monoclinic ordered Ga1.5Al0.5O3 (No. 8), at 12 GPa / GFN1-xTB (tight binding) / V/N: 10.2 Å³ per atom
tetragonal Ba2O9PbSn3 (No. 123), at 10 GPa / DFT-r2SCAN / V/N: 13.2 Å³ per atom
tetragonal Li2Nb2O7Sr (No. 139) / PET-OMat-S (machine-learned potential) / V/N: 12.3 Å³ per atom; vs experiment: volume 11.76 Å³/atom (diffraction)
rhombohedral Cd6Se5Te (No. 146), -1% uniaxial strain along [0001] / MACE-MPA-0 (machine-learned potential) / V/N: 31.2 Å³ per atom
monoclinic AgAsHgS3 (No. 9) / DFT-r2SCAN / V/N: 22.7 Å³ per atom; vs experiment: volume 21.86 Å³/atom (diffraction)
Ni2SSe (P4mm) / DFT (LDA) (remark: doubtful: it relaxed to a cell whose proportions differ from the given one's by over 8%) / V/N: 15.2 Å³ per atom
cubic BaSb2 (No. 205) / PET-OMat-S (machine-learned potential) / V/N: 47.6 Å³ per atom; vs experiment: BaSb2 (P21/m): volume 34.73 Å³/atom (293 K, diffraction)
tetragonal Ag3Li (No. 139) / PW91 / V/N: 16.9 Å³ per atom
MnFePtNi5 (Amm2) / PET-OMat-S (machine-learned potential) / V/N: 11.9 Å³ per atom
Mg5ZnO6 (Cmmm), at 5 GPa / DFT-PBEsol / V/N: 9.1 Å³ per atom
ScAl3N4 (Cm), +2% biaxial strain in the (100) plane / DFT-r2SCAN / V/N: 11.5 Å³ per atom
Y3Hf3CoHg2 (Amm2), -2.4% uniaxial strain along [010] / PET-OMat-S (machine-learned potential) / V/N: 23.5 Å³ per atom
rhombohedral Al3As2GaP2 (No. 160) / AM05 / V/N: 21.7 Å³ per atom
trigonal CoIr3Ni2Si3 (No. 156) / DFT-r2SCAN / V/N: 13.7 Å³ per atom
Ag2Mn9O19 (C2/m) / PBE+U / V/N: 11.6 Å³ per atom
tetragonal CdMgO3Sn (No. 99), at 4 GPa / PBE+D3(BJ) / V/N: 13.3 Å³ per atom
tetragonal BaCuHfO4 (No. 107), at 8 GPa / DFT-PBE / V/N: 13.1 Å³ per atom
monoclinic O8Ti3V (No. 8) / DFT-PBE / V/N: 11.6 Å³ per atom
trigonal CdHg2Se3 (No. 156) / DFT-PBEsol / V/N: 28.7 Å³ per atom
tetragonal manganese dioxide (No. 102), +0.5% uniaxial strain along [110] / PET-OMat-S (machine-learned potential) / V/N: 9.8 Å³ per atom; vs experiment: unstrained MnO2 (P42/mnm): volume 9.25 Å³/atom (diffraction)
orthorhombic B2CoW2 (No. 71), -1% uniaxial strain along [100] / PET-OMAD-S (machine-learned potential) / V/N: 10.0 Å³ per atom; vs experiment: unstrained B2CoW2 (Immm): volume 10.26 Å³/atom (diffraction)
tetragonal palladium(II) selenide (No. 84) / MACE-MPA-0 (machine-learned potential) / V/N: 20.9 Å³ per atom; vs experiment: PdSe (P42/mbc): volume 19.50 Å³/atom (153 K, diffraction)
orthorhombic ordered Zr0.5Ti0.5Si (No. 65) / DFT-PBE / V/N: 16.4 Å³ per atom
tetragonal zinc indium sulfide (No. 82) / DFT-PBEsol / V/N: 23.3 Å³ per atom; vs experiment: ZnIn2S4 (R3m): volume 22.65 Å³/atom (diffraction)
A-site-ordered perovskite BaCo2LaO6 (No. 123) / DFT-PBE / V/N: 11.7 Å³ per atom
CuZr (Cmcm) / DFT-PBE / V/N: 17.7 Å³ per atom
tetragonal ordered Sn0.125Ge0.125Si0.75 (No. 111), at 1 GPa / SevenNet-0 (machine-learned potential) / V/N: 21.8 Å³ per atom
hexagonal B2NSb (No. 187) / rev-vdW-DF2 / V/N: 15.6 Å³ per atom
orthorhombic CGeSiSn (No. 25), at 12 GPa / DFT-r2SCAN / V/N: 16.3 Å³ per atom
rhombohedral CGa2Th (No. 166) / DFT-r2SCAN / V/N: 19.3 Å³ per atom
zinc-blende GaSb (F-43m) / DFT-PBEsol / V/N: 28.6 Å³ per atom
hexagonal Al2O5Zn2 (No. 194), at 12 GPa / DFT-PBEsol / V/N: 9.7 Å³ per atom